First-principles data

Compound	Functional	Remark	Cell volume per atom [Å^3/atom]	experimental value
layered perovskite K2NiF4	PBEsol	not the ground state	14.8	volume = 14.99 Å³/atom (diffraction)